r2SCAN+rVV10 gives CsAsSe$_{2}$ (P2$_{1}$/c) a mean atomic volume of 36 A^3/atom. Experimentally, CsAsSe2 (Pbca) has a volume of 34.04 Å³/atom (diffraction).
r2SCAN+U gives TlRaCoF$_{6}$ (F-43m) a net magnetization of 0.0 μB/atom.
r2SCAN+rVV10 gives K$_{2}$Ti$_{2}$O$_{5}$ (C2/m) a theoretical density of 3.05 g/cm³, an energy relative to competing phases of 12 meV atom⁻¹ and a cohesive energy of 5.83 eV atom⁻¹.
DFT (r2SCAN) gives V$_{4}$MoO$_{13}$ (P1) (remark: without LO-TO splitting) a top zone-centre optical mode of 1074 cm^-1.
DFT (r2SCAN) gives orthorhombic perovskite MgGeO$_{3}$ (remark: without LO-TO splitting) a top zone-centre optical mode of 773 cm^-1. Experimentally, MgGeO3 (R-3) has a highest zone-centre phonon of 722 cm⁻¹ (powder, Raman and infrared spectroscopy).
DFT (PBE) predicts that InS (Pnnm) has a mean atomic volume of 26 A^3/atom. Measurements on it find a volume of 23.29 Å³/atom (diffraction).
DFT (r2SCAN) gives Ga$_{4}$Al$_{2}$O$_{9}$ (C2/m) a largest principal effective mass of holes of 7.68 m_0, a splitting between the top two valence bands at the VBM of 0.46 eV, a minimum interband spacing to the next-higher band over near-edge electron states of 2.51 eV, a smallest energy separation to the next band among states near the valence band maximum of 0.06 eV, a magnitude of the exchange splitting of the conduction band edge of 0.00 eV and a magnitude of the exchange splitting of the valence band edge of 0.00 eV.
a learned potential, which relaxed it where DFT didn't gives ScCoAl$_{5}$ (P4/mmm) a volume from machine-learning force field relaxation without DFT refinement of 15.98 A^3/atom, a formation energy from geometry optimization with a machine learning interatomic potential alone of -0.481 eV atom⁻¹ and an energy above the convex hull after relaxation with a machine-learned potential alone of -2 meV atom⁻¹.
DFT (r2SCAN) predicts that K$_{2}$PbH$_{2}$S$_{3}$ (C2) has a theoretical density of 3.24 g/cm³, an energy relative to competing phases of 34 meV atom⁻¹ and a cohesive energy of 3.07 eV atom⁻¹.
r2SCAN+rVV10 gives ordered K$_{0.5}$Na$_{0.5}$Bi (P2$_{1}$/c) a mean atomic volume of 35 A^3/atom.
DFT (r2SCAN) predicts that Mg2PdSb (Fm-3m) has a solar absorptance α$_{s}$ (flat surface) of 31 %, a plasmonic quality factor −ε$_{1}$/ε$_{2}$ at 250 nm of 0.32, a reflectivity R(λ = 250 nm) of 39 %, a light transmittance τ$_{v}$ of a layer of thickness 10 nm under daylight illumination of 22 % and a reflectivity difference ΔR between polarisations at λ = 250 nm of 0 points.
DFT (r2SCAN) gives Ca$_{2}$WO$_{5}$ (Pna2$_{1}$) an electronic contribution to the dielectric constant of 4.09, a lowest zone-center optical phonon frequency of 52 cm^-1, a maximum phonon frequency ω$_{max}$ at Γ (with NAC) of 880 cm^-1 and a mean infrared-active phonon frequency of 135 cm^-1.
r2SCAN+rVV10 predicts that LiIO$_{2}$F$_{2}$ (Cmcm) has a mean atomic volume of 13 A^3/atom.
hybrid DFT (HSE06) predicts that Cs$_{3}$H(SH)$_{2}$ (C2/m) has a calculated E$_{g}$ of 4.0 eV.
r2SCAN, for the best-conducting or the mean polarisation predicts that Li$_{2}$AuIn (F-43m) has a lowest plasmon energy (best-conducting or mean polarization) of 3.08 eV.
DFT (r2SCAN) predicts that Li7PbSi2 (Cmmm) has a theoretical density of 3.28 g/cm³, an energy relative to competing phases of 42 meV atom⁻¹, a cohesive energy of 2.60 eV atom⁻¹ and a N(E$_{F}$) of 0.19 per eV per atom.
DFT (r2SCAN) predicts that RbSbO$_{2}$ (C2/c) (temperature: 300) has a LTC in the direction of easiest heat flow at 300 K from the phonon Boltzmann equation at the r2SCAN level of 3.24 W/(m·K), a κ$_{L}$ (avg., isotopically pure, 300 K, r2SCAN-BTE) of 1.79 W/(m·K), a four-phonon contribution to the total scattering rate of heat-carrying phonons at 300 K (BTE, r2SCAN) of 18 % and a phonon mean free path at which the normalized cumulative κ$_{L}$ reaches 0.5 (BTE with r2SCAN, T = 300 K) of 11.8 nm.
DFT (r2SCAN) predicts that VMoO$_{5}$(OH) (P1) has a net magnetization of 0.0 μB/atom.
DFT (r2SCAN) gives BaCu$_{2}$Sb$_{2}$ (I4/mmm) a mean atomic volume of 24 A^3/atom.
a fit to the RPA's screening (on r2SCAN's bands) predicts that NaGeH(OH) (R-3m) has a screening parameter of 1.08 Å⁻¹.
DFT (r2SCAN) predicts that Li$_{9}$B$_{18}$P (Amm2) has a heat of formation of -0.3 eV atom⁻¹.
DFT (PBEsol) predicts that BaPt5Si (P4/mmm) has a heat of formation of -0.4 eV atom⁻¹.
PBEsol with the coupling to phonons gives CeRh$_{6}$Si$_{4}$ (P-6m2) a linear specific heat coefficient of 12.08 mJ/(mol K²).
DFT (r2SCAN) gives BaTaNbO$_{6}$ (P-1) a heat of formation of -3.2 eV atom⁻¹.